Simulation summary

| Crystal | Symmetry | Functional | Remark | Calculated VBM–CBM gap [eV] | experiment |
|---|---|---|---|---|---|
| defect chalcopyrite CdAl2Te4 | - | HSE06 with spin-orbit coupling | - | 2.3 | - |
| Li2HgCl4 | I-42m | r²SCAN+rVV10 | - | 3.3 | - |
| Zr3Po3Cl14 | P-1 | HSE06+D3 | - | 1.8 | - |
| tin tungstate | P2_1/c | HSE06 | - | 3.1 | SnWO4 (β, P213): band gap 2.7 eV (approximate) |
| β-silver cadmium iodide | I-4 | HSE06 | - | 2.9 | - |
| cesium oxide | P-3m1 | HSE06+D3 | - | 2.4 | Cs2O (R-3m): band gap 2.0 eV (n-type) |
| NaLaS2 | R-3m | HSE06 | - | 3.3 | - |
| Mg4ReN5 | I4/m | HSE06 | - | 0.6 | - |
| Ba | Im-3m | r2SCAN | - | 0.0 | band gap 0 eV (a metal, no gap) |
| Pb4MnSe5 | R-3m | r²SCAN+rVV10 | - | 0.4 | - |
| Li2SrSb2 | I4/mmm | r2SCAN | - | 0.0 | - |
| Ba4Hf3PoO12 | I4/m | HSE06 | - | 3.9 | - |
| CsSbO2 | Pma2 | r²SCAN+rVV10 | - | 2.4 | - |
| RbZn4As3 | P4/mmm | HSE06 | - | 0.6 | band gap 0.58 eV (polycrystal, Arrhenius fit of intrinsic resistivity above 595 K) |
| tungsten difluoride dioxide | Cmcm | LDA | - | 2.5 | - |
| CsSmHf2O6 | Pmc21 | HSE06 | 4f levels left out | 5.5 | - |